Computed values

According to DFT-PBEsol, neutral V_P (next to 6 Ag and 3 Ca) in Ca3Ag3P2As (P3) (27-atom cell, from the pure elements) has a defect formation energy of 2.18 eV. At the PET-OMat-S+D3(BJ) (machine-learned potential) level, HfSn2S6 (C2/m) shows a shear modulus (Hill average) of 23.37 GPa, a Young's modulus (Hill average) of 58.55 GPa and a Poisson's ratio (Hill average) of 0.253. At the DFT (LDA) level, neutral P_Ni (11-fold site) in dinickel phosphide (Ni2P) (P31m) (27-atom cell) shows a density of states within about 0.4 eV of the Fermi level of 0.566 states/eV per atom. At the MEAM (force field) level, the (101) face of L10 NiCu (P4/mmm) (8.0 Å film) shows a surface energy of 1.33 J/m². According to DFT-PBEsol, InGa5P3As3 (Cm) has a lattice constant a of 13.19 Å, a lattice constant b of 3.965 Å, a lattice constant c of 11.25 Å and a β of the conventional cell of 115.2 °. At the DFT (r2SCAN) level, Ag_Cd (next to 4 Se) in ordered CdSe0.8Te0.2 (Cm) (1 in 15) shows a computed widest gap near the Fermi level of 0.932 eV and a computed gap between filled and empty levels of 0.000 eV. Measurements on CdSe0.8Te0.2 (alloy, P63mc) find a band gap of 1.56 eV (film, optical absorption). At the DFT-PBEsol level, ordered PbSe0.25S0.75 (Pm-3m) shows a density of 7.870 g/cm³, a mean distance to the nearest neighbour of 2.981 Å, a lattice constant a of 5.961 Å, a mean distance from S to its 6 nearest neighbours of 2.981 Å and a mean distance from Se to its 6 nearest neighbours of 2.981 Å. According to PBE+rVV10L, Ga (Cmce) has a density of states within about 0.2 eV of the Fermi level of 0.219 states/eV per atom. At the DFT (LDA) level, a two-dimensional (2D) nanosheet of 3R-MoSSe (4 layers) (remark: doubtful) shows an electron affinity of 5.92 eV. According to DFT-PBE, ordered CuGa0.5Al0.5O2 (P-3m1) has a computed smallest direct gap of 1.948 eV. At the LAK level, the (10-11) face of titania (TiO2) (P6222) (3.9 Å film) (remark: doubtful: it includes the strain energy of another functional's geometry) shows a surface energy of 0.62 J/m². Experimentally, TiO2 (rutile, P42/mnm) has a mean surface energy of 2.2 J/m² (calorimetry). At the PBE+SOC level, Ag3Sb (Pmm2) shows a density of states within about 0.4 eV of the Fermi level of 0.272 states/eV per atom.